crystal; space group; system; observed; functional; remark; result
tungsten ditelluride; -; 2D sheet; -; DFT (PBEsol); -; ionization energy 4.70 eV
InGaN2; P3m1; -; -; DFT (PBEsol); -; Debye temperature (elastic) 461.3 K
AgInTe2; I-42d; -; highest zone-centre phonon 168 cm⁻¹ (far-infrared reflectivity); r2SCAN meta-GGA; without LO-TO splitting; highest optical phonon frequency at Γ 164 cm^-1
MoPtSe4; P-6m2; -; -; GFN1-xTB (tight binding); -; volume 17.7 Å³/atom
Ga4TeSeS2; P3m1; ε_biax = -3.6% in the (0001) plane; -; PET-OMAD-S+D3(BJ) (machine-learned potential); without LO-TO splitting; highest optical phonon frequency at Γ 351 cm^-1
Li2SnF6; P-31m; +1% uniaxial strain along [11-20], other dimensions held; -; PW91; -; conduction-band effective mass 0.83 m_e
Tl2ClI; R-3m; on the lattice of K2ClI; -; DFT (PBEsol); -; wavenumber of the lowest-lying optical phonon at the Brillouin zone centre (negative if imaginary) 34.61 cm^-1
YGaN2; R-3m; at the lattice parameters of YInN2; -; WC; -; calculated VBM–CBM gap 0.96 eV
ordered GeS0.25Se0.75; P-1; -; -; rev-vdW-DF2; -; "directionally averaged hole effective mass (harmonic mean) 0.425 m_e; relative energy E_rel (reference: Pm ordering) -0.653 meV/atom"
gallium antimonide; -; 4 GPa; "GaSb (sphalerite, F-43m) at ambient pressure: density 5.619 g/cm³; GaSb (zincblende, F-43m) at ambient pressure: a = 6.105 Å"; DFT (PBE); -; "lattice constant a 6.059 Å; density ρ 5.718 g cm⁻³; mean nearest-neighbor separation 2.624 Å; average distance from the Sb site to its 4 nearest neighbors 2.624 Å"
aluminum nitride; F-43m; ε_biax = -2% in the (111) plane; AlN (F-43m): highest zone-centre phonon 646 cm⁻¹ (film, infrared spectroscopic ellipsometry); PBE+D3(BJ)-ATM; without LO-TO splitting; highest optical phonon frequency at Γ 688 cm^-1
Na3LiBr4; P-43m; -; -; PW91; -; wavenumber of the lowest-lying optical phonon at the Brillouin zone centre (negative if imaginary) -34.68 cm^-1
Sn3PtSe8; P-3m1; +1.6% biaxial strain in the (0001) plane; -; r2SCAN+rVV10; -; "lattice constant a 3.862 Å; cell length c 23.57 Å; density ρ 6.452 g cm⁻³; mean nearest-neighbor separation 2.681 Å; minimum distance from Sn to its nearest neighbors 2.725 Å; maximum first-shell Sn–neighbour separation r_max 2.727 Å"
TaVC; P3m1; -; -; DFT (PBE); -; "lattice constant a 3.028 Å; cell length c 4.744 Å; density ρ 10.75 g cm⁻³; mean nearest-neighbor separation 2.100 Å"
GeS; -; sheet, +0.5% biaxial strain in its plane; -; r2SCAN meta-GGA; -; ionization energy 5.37 eV
MoSTe; R3m; ε_biax = +1.5% in the (0001) plane; -; PET-OMAD-S+D3(BJ) (machine-learned potential); without LO-TO splitting; highest optical phonon frequency at Γ 405 cm^-1
ScVTe4; P-6m2; -; -; r2SCAN meta-GGA; -; "average DOS within approximately ±0.2 eV of the Fermi level 0.413 states/eV per atom; spin polarization near the Fermi level 3.37 %; largest single-site spin moment (m_max) 1.232 μ_B"
Zn2PH; P-6m2; -; -; SevenNet-l3i5 (machine-learned potential); -; formation energy per atom 0.25 eV/atom
tin ditelluride; Fd-3m; -; -; SCAN; -; calculated VBM–CBM gap 0.00 eV
Ti7CrN8; P-3m1; -; -; DFT (PBEsol); -; "average DOS within approximately ±0.4 eV of the Fermi level 0.471 states/eV per atom; spin polarization near the Fermi level -3.61 %; largest single-site spin moment (m_max) 1.451 μ_B"
TaWMo3Cu; R3m; -; -; EAM (force field); -; compression modulus 229 GPa
ordered Ge0.5Sn0.5S2; -; 2D sheet, at the lattice parameters of GeSnSe4; -; PBE+D3(BJ); without LO-TO splitting; highest optical phonon frequency at Γ 344 cm^-1
ordered Sn0.375Si0.625; P-43m; 2 GPa; -; DFT (PBEsol); doubtful; conduction-band effective mass 0.29 m_e
PbAs2S4; Pnma; -; "a = 7.89, b = 4.19, c = 19.62 Å (diffraction, on the paper's own axes); PbAs2S4 (sartorite, P21/c): density 5.05 g/cm³"; DFT (PBE); -; "lattice constant a 9.467 Å; unit cell dimension b 3.758 Å; cell length c 18.53 Å; density ρ 4.889 g cm⁻³; mean nearest-neighbor separation 2.426 Å; minimum distance from S to its nearest neighbors 2.283 Å"